DFT results

BNbO4 (I41/amd), (110) surface, 8.8 Å film by GGA-PBE → ionization energy 7.9 eV
ordered PdTe₀.₅SeS₀.₅, 2D slab by HSE (remark: doubtful: the step to a band edge, which was taken from another method's bands, may not hold here) → ionization energy 5.8 eV
Cd3SSeTe (Imm2), (100) surface, 8.9 Å film by revTPSS → ionization energy 5.5 eV
wurtzite CdS (P63mc), (10-10) surface, 3.6 Å film by GGA-PBEsol → ionization energy 5.7 eV [expt.: CdS (P63mc): ionisation energy = 7.21 eV]
ordered Zr₀.₅Ti₀.₅O₂(110) surface (Pmc2₁), 10.8-Å-thick slab by GGA-PBE → ionization energy 7.3 eV
Mg2PBr (R3m), (11-20) surface, 4.2 Å film by SCAN → ionization energy 5.5 eV
zinc-blende indium(III) phosphide(110) surface, 16.6-Å-thick slab by HSE06@PBE → ionization energy 5.6 eV [expt.: ionisation energy = 5.85 eV ((110) face, photoemission)]
ordered AlAs₀.₂Sb₀.₈(112̄0) surface (R3m), 4.3-Å-thick slab by GGA-PBE → ionization energy 5.3 eV
YScN₂, (110) surface slab, approximately 10 Å thick, {100} in cubic notation, with gallium replacing the outermost yttrium by revTPSS → ionization energy 4.7 eV
ordered GeS₀.₅Se₀.₅ (Pmc2₁), 2D slab, 2 layers thick by DFT-LDA (remark: doubtful) → ionization energy 4.8 eV [expt.: GeS0.5Se0.5 (alloy, Pnma): ionisation energy = 5.6 eV (XPS)]
beta-indium(II) selenide (P6₃/mmc), 2D slab, 3 layers thick by DFT-LDA → ionization energy 5.7 eV
SnSiO4 (I41/amd), (110) surface, 7.0 Å film by GGA-PBE → ionization energy 7.9 eV
GaAlNP (P3m1), (11-20) surface, 8.6 Å film by revPBE → ionization energy 4.8 eV
ordered HfSe₀.₇₅S₁.₂₅ (Cm), 2D slab, 2 layers thick by r2SCAN+rVV10 → ionization energy 6.2 eV
Janus SnSSe, 2D slab, 2 layers thick by rev-vdW-DF2 (remark: doubtful) → ionization energy 6.5 eV
cubic gallium(III) arsenide(110) surface, 16.0-Å-thick slab by r²SCAN → ionization energy 5.1 eV [expt.: ionisation energy = 5.47 eV (single crystal, (110) face, cleaved surface, photoelectric yield spectra)]
TiSiC₂(112̄0) surface (P3m1), 8.0-Å-thick slab by r²SCAN → ionization energy 4.2 eV
InSbSeTe₂, 2D slab by GGA-PBEsol (remark: doubtful) → ionization energy 5.4 eV
Mg₆SiGe₂(100) surface (Immm), 4.5-Å-thick slab by GGA-PBE → ionization energy 3.8 eV
chalcopyrite copper indium disulfide(110) surface (I4̄2d), 7.9-Å-thick slab by GGA-PBE → ionization energy 5.1 eV [expt.: CuInS2 (I-42d): ionisation energy = 5.05 eV]
ordered NaAuTe₀.₅Se₀.₅(010) surface (Amm2), 9.3-Å-thick slab by GGA-PBE → ionization energy 5.2 eV
Sc2SeTe2 (R3m), sheet, 3 layers by DFT-LDA (remark: doubtful) → ionization energy 5.2 eV
ordered In₀.₅Ga₀.₅Se₀.₅Te₀.₅ (P3m1), 2D slab, 2 layers thick by r2SCAN+D3(BJ) (remark: doubtful) → ionization energy 5.7 eV
2H-tungsten telluride (P6₃/mmc), 2D slab, layer number N = 1 by rSCAN → ionization energy 4.9 eV